HSE06 run on rhombohedral ordered Mg0.2Zn0.8O in R3m, no. 160 finished: computed largest gap near EF = 2.677 eV, computed ε(lowest unoccupied) − ε(highest occupied) = 2.677 eV; vs experiment: Mg0.2Zn0.8O (wurtzite, P63mc): band gap = 3.58 eV (film, 300 K, UV-Vis transmittance and reflectance)